Computed values

At the GGA-PBEsol level, RbKCd2P2 (space group P-3m1) shows a theoretical VBM–CBM gap of 0.3 eV.
According to r2SCAN+rVV10, the (101) surface of AgCuGa4 (space group P4/mmm) (13.7 Å film) has a D(E) averaged from about 0.2 eV below to about 0.2 eV above EF of 0.333 states/eV per atom.
At the HSE level, a neutral missing Al atom (V_Al) in BaAlBO3F2 (space group P63/m) (48-atom simulation cell) shows a theoretical widest DOS gap near the Fermi level EF of 5.266 eV, a theoretical energy separation between the highest filled and lowest empty states of 2.217 eV, a cell spin magnetic moment of 3 μB and a largest local magnetic moment (spin contribution) of 0.588 μB. When undoped BaAlBO3F2 (P-62c) is measured, the optical gap is 7.52 eV (UV absorption edge).
At the SevenNet-l3i5 (machine-learned potential) level, YbPdIr (space group Imma) shows a volume of 18 Å³ per atom.
At the HSE level, a (11-20) thin film of TaMo2C (approximately 8 Å thick, indexed in the unit cell of the ordered structure) shows a theoretical VBM–CBM gap of 0.0 eV.
According to r2SCAN+D3(BJ)+SOC, a Ga dopant on a Sb site (Ga_Sb) in chalcostibite copper antimony disulfide (substituted fraction x = 1/8) has a theoretical widest DOS gap near the Fermi level EF of 0.923 eV and a theoretical energy separation between the highest filled and lowest empty states of 0.923 eV. When undoped CuSbS2 (Pnma) is measured, the band gap is 1.5 eV.
According to PET-MAD-S 1.6 (machine-learned potential), the (100) surface plane of AgBiSTe (space group P4/nmm) (t_film = 11.7 Å) has a surface energy per unit area of 0.2 J/m².
At the rev-vdW-DF2 level, delafossite silver indium oxide shows a theoretical widest DOS gap near the Fermi level EF of 0.351 eV and a theoretical energy separation between the highest filled and lowest empty states of 0.351 eV. In experiments on it, the band gap is 2.0 eV.
According to r²SCAN, Ag4In4TeSe7 (space group P1) has a density of 5.631 g/cm^3, an average nearest-neighbor distance of 2.603 Å, an a of 7.091 Å, a lattice constant b of 7.436 Å, a c of 8.788 Å and a mean separation ⟨d⟩ between tellurium and its 4 closest neighbors of 2.732 Å.
According to r²SCAN, Al2OSe2 (space group Imm2) has a theoretical VBM–CBM gap of 3.7 eV.
At the r²SCAN level, the (110) surface plane of La2PtAs (space group Cmcm) (t_film = 8.1 Å) shows a theoretical VBM–CBM gap of 0.0 eV.
At the r2SCAN+SOC level, the (010) surface plane of Sr2AgGa (space group Amm2) (t_film = 6.8 Å) shows a vacuum work function of 3.0 eV.
At the MACE-MPA-0 (machine-learned potential) level, neutral interstitial O (O_i) in Ba4ScNb3O12 (space group Im-3m) (supercell size: 40 atoms, reference: pure elements) shows a formation energy E_f of -1.0 eV.
At the GAM level, a Cd dopant on an In site (Cd_In) in HInO2 (space group P213) (substituted fraction x = 1/8) shows a cell spin magnetic moment of 1 μB and a largest local magnetic moment (spin contribution) of 0.168 μB.
According to GGA-PBEsol, the (10-11) surface of TiPt2Al4 (space group R-3m) (10.9 Å film) has a D(E) averaged from about 0.2 eV below to about 0.2 eV above EF of 0.602 states/eV per atom, a largest local magnetic moment (spin contribution) of 0.000 μB and a spin polarization P close to the Fermi level of 7.52 %.
According to r2SCAN+rVV10, a neutral missing Pt atom (V_Pt) (next to 5 Se and 1 Te) in Pt4SSe4Te3 (space group Cm) (24-atom simulation cell) has a D(E) averaged from about 0.4 eV below to about 0.4 eV above EF of 0.319 states/eV per atom.
According to r²SCAN, neutral O in an interstitial position (O_i) in SrCaY4S8 (space group R3m) (supercell size: 28 atoms, reference: pure elements) has a formation energy E_f of -1.1 eV.
At the HSE level, a neutral missing Au atom (V_Au) (next to 3 Ag, 1 Au and 8 Pd) in Pd4Au2Ag (space group P1) (supercell size: 28 atoms, reference: pure elements) (remark: doubtful: it includes the strain energy of another functional's geometry) shows a formation energy E_f of 1.6 eV.
At the rVV10 level, a 2D sheet of CdMn2Br6 (space group P-31m) (1-layer) shows a cleavage energy Ecl of 0.3 J/m².
According to rigid-ion Morse (force field), the (010) surface plane of monocalcium aluminate (space group P21/m) (t_film = 5.7 Å) has a surface energy per unit area of 1.6 J/m².
According to r²SCAN, the (010) surface of Bi2S2Se (space group Immm) (11.1 Å film) has a valence band maximum below the vacuum level of 5.3 eV.
According to r2SCAN+D3(BJ), a 2D sheet of ZrS2IBr (space group P-1) (2L) has an electron affinity of 4.6 eV.
According to GGA-PBEsol, a Mn dopant on a Si site (Mn_Si) (next to 2 Si and 6 Zr) in C49 zirconium disilicide (substituted fraction x = 1/36) has a D(E) averaged from about 0.4 eV below to about 0.4 eV above EF of 0.261 states/eV per atom, a spin polarization P close to the Fermi level of 2.58 %, a cell spin magnetic moment of 3.249 μB and a largest local magnetic moment (spin contribution) of 2.911 μB.
At the r2SCAN+D3(BJ) level, a 2D sheet of ZrTeHI (space group R3m) (1-layer) shows an E_f of -1.0 eV per atom.
According to HSE, a neutral C vacancy (next to 1 Hf and 5 Nb) in HfNb5C4 (space group P-1) (30-atom cell, from the pure elements) (remark: doubtful: it includes the strain energy of another functional's geometry) has a formation energy E_f of 3.0 eV.
According to HSE, a Pb dopant on a Mo site (Pb_Mo) in rhombohedral molybdenum diboride (substituted fraction x = 1/8) has a D(E) averaged from about 0.4 eV below to about 0.4 eV above EF of 0.207 states/eV per atom.
At the LDA level, W2SSe2Te (space group P3m1) shows a theoretical widest DOS gap near the Fermi level EF of 0.528 eV and a theoretical energy separation between the highest filled and lowest empty states of 0.528 eV.
According to HISS, a (110) thin film of Cu8Sb (approximately 11 Å thick, with Mn on the outermost Cu sites) has a total magnetic moment per atom of 1.5 μ_B/atom.
At the r²SCAN level, a Cd dopant on an Ag site (Cd_Ag) in LiAgAl2Se4 (space group I-42m) (substituted fraction x = 1/5) shows a substitutional energy of 1.0 eV.
According to r²SCAN, a Ru dopant on a Co site (Ru_Co) (next to 8 Co) in Fe3Co5 (space group R-3m) (substituted fraction x = 1/20) has an a of 4.015 Å, a c of 19.66 Å, an average distance from the dopant site to its 8 nearest neighbors of 2.494 Å and a volume change per atom of 1.319 %.
According to r2SCAN+D3(BJ), a neutral Se antisite on the S site (Se_S) (site 3 of 5) in Ga8Se3S5 (space group P3m1) (supercell size: 48 atoms, reference: pure elements) has a formation energy E_f of 0.3 eV.
According to GGA-PBEsol, an Al dopant on a Zn site (Al_Zn) in Cd2ZnS3 (space group P63mc) (substituted fraction x = 1/6) has a substitutional energy of 0.4 eV.